First-principles data

In experiments on PtHf (Pm-3m), the volume is 16.85 Å³/atom (diffraction). BEEF-vdW gives CrB-type PtHf an average volume per atom of 19.1 Å³/atom. In the lab, FePS3 (C2/m) shows a volume of 19.57 Å³/atom (diffraction). AM05 predicts that monoclinic FePS3 (iron phosphorus trisulfide) (C2/m) (remark: it relaxed far from the starting structure) has an average volume per atom of 29.7 Å³/atom. DFT-HSE06 predicts that hexagonal Fe2Ta (P63/mmc) has an average volume per atom of 14.1 Å³/atom. As measured, Ti4AlN3 (P63/mmc) has a volume of 11.33 Å³/atom (diffraction). SCAN predicts that Ti4AlN3 MAX phase has an average volume per atom of 11.2 Å³/atom.